Mg2ZnS3 in Cc | HSE06 hybrid DFT | calculated direct band gap: 4.14 eV
Nb3WSe8 in Cm | r²SCAN+D4 (remark: the magnetic order is undecided) | net magnetic moment μ: 0.1 μB/atom
Ag16Hg7NiSn8Se8S24 in Cm | r²SCAN+rVV10 | enthalpy of formation: -0.3 eV/atom
Ag2GeTe2S in Cmc21 | r²SCAN+rVV10 | G: 13 GPa | modulus of elasticity in tension: 35 GPa
Ca2Zn6Ge3 in P-62m, (11-20)-oriented surface | r2SCAN meta-GGA | surface formation energy: 1.0 J/m2
AgHg2GaSe4 in I-42m, start: HSE06 | GW (G0W0@HSE06) | calculated E_gap: 0.7 eV
Ti2MoZn in Fm-3m | r2SCAN meta-GGA | K_0: 155 GPa
BiSb7Te12 in C2/m, Pt-on-Sb substitution | the study of a defect (r²SCAN+rVV10, against HSE06's band edges) | energy of formation of the defect with the Fermi energy at the gap centre, in the growth limit that favours it: 1.20 eV
NiGe(BO3)2 in R-3, start: r²SCAN | spin-polarised G0W0@r²SCAN (with r²SCAN+U's spin-orbit coupling added) | spin–orbit-corrected G₀W₀(r²SCAN) bandgap: 6.11 eV | exchange splitting of the conduction band edge from G0W0 on top of r2SCAN including spin-orbit coupling: 0.07 eV
huttonite (ThSiO4) | r2SCAN meta-GGA | volumetric mass density: 7.21 g/cc | energy above the convex hull of competing phases: 13 meV/atom | cohesive energy: 7.28 eV/atom; vs experiment: density = 7.18 g/cm³ (huttonite, X-ray cell)
Ag2HgI2 in C2/m | G0W0 with spin-orbit coupling | calculated E_gap: 1.7 eV
Ca2Bi2Te5 in P-3m1, (0001)-oriented surface | r²SCAN+rVV10 | surface formation energy: 0.1 J/m2
HfBi in Cmcm | r2SCAN meta-GGA | enthalpy of formation: -0.2 eV/atom
AgBi4Te7 in P-3m1, neutral Te vacancy, Te-rich | r²SCAN+rVV10 | defect formation enthalpy ΔH_f: 0.4 eV
Ag2HgSe2 in P21/c | HSE06 hybrid DFT | calculated direct band gap: 0.88 eV | calculated band-gap energy (incl. SOC): 0.88 eV
HfZr3O in Pm-3m | r2SCAN meta-GGA | G: 73 GPa | modulus of elasticity in tension: 186 GPa
MnBe2Si in R3m | DFT (PBEsol) | volumetric mass density: 4.15 g/cc | energy above the convex hull of competing phases: 258 meV/atom | electronic density of states at the Fermi level N(E_F): 0.26 per eV per atom
TiSi2O6 in C2/c, (110)-oriented surface | r²SCAN+rVV10 | ionization energy: 7.8 eV
CdSiN2 in Pna21 | the RPA on the rivals' mixture (on r²SCAN's orbitals) | energy relative to the competing phase assemblage in the random-phase approximation: 38 meV/atom
Cu12VAs3S16 in R3c | r2SCAN meta-GGA | net magnetic moment μ: 0.0 μB/atom
WZ InP | r2SCAN meta-GGA | flatness of the equilibrium crystal shape: 1 | area-weighted mean surface energy from the Wulff construction: 0.70 J/m2; vs experiment: InP (F-43m): surface energy = 0.86 J/m² ((110) face, fracture surface energy)
YCuTeSe in P21/c, (10-2)-oriented surface | r²SCAN+rVV10 | surface formation energy: 0.6 J/m2
Sr2CdAs2 in Cmc21 | r2SCAN meta-GGA | atomic volume: 29 Å³ per atom; vs experiment: volume = 28.52 Å³/atom (150 K, diffraction)
ScInS3 in Cmc21, start: r²SCAN | G0W0@r²SCAN | smallest direct quasiparticle gap from G0W0 on top of r2SCAN: 3.42 eV | lowest direct bandgap relative to the fundamental bandgap (one-shot GW from r2SCAN): 0.10 eV
chalcopyrite CdSnP2 in I-42d, (001)-oriented surface | the study of adsorption in HSE06+D4 (starting from r²SCAN's structures) | energy of adsorption of CO from the D4-corrected HSE06 hybrid functional: -0.32 eV
NaLiTe in Pnma, (100)-oriented surface | band alignment in G0W0 (on r²SCAN's bands) (remark: about 0.9 eV more on a face of like energy) | G0W0 ionization potential: 4.74 eV | electron affinity χ of the lowest-energy surface from G_0W_0: 0.55 eV
NaInS2 in I-42d | DD-r²SCANH with spin-orbit coupling | calculated E_gap: 3.9 eV; vs experiment: NaInS2 (R-3m): band gap = 2.3 eV
Pt3Te8 in R-3, (10-10)-oriented surface | RPBE (remark: relaxed again to a volume 8% larger than its try's) | E_ads(H) from RPBE: 0.086 eV | CO adsorption energy (RPBE): -0.31 eV | ΔE(*H) − ΔE(*CO) (GGA-RPBE): 0.39 eV
UVC2 in R-3m | r2SCAN meta-GGA | net magnetic moment μ: 0.0 μB/atom
Pt7Ge in Fm-3m | DFT (PBEsol) | enthalpy of formation: -0.2 eV/atom
Ag3Hg2In3Te8 in P-4, interstitial Cl | the study of a defect (r²SCAN+rVV10, against HSE06's band edges) | energy of formation of the defect with the Fermi energy at the gap centre, in the growth limit that favours it: 1.52 eV | ΔE_f of the interstitial (E_F at mid-gap, μ of the pure element): -0.04 eV
MoCrBe4 in P-3m1 | r2SCAN meta-GGA | atomic volume: 10 Å³ per atom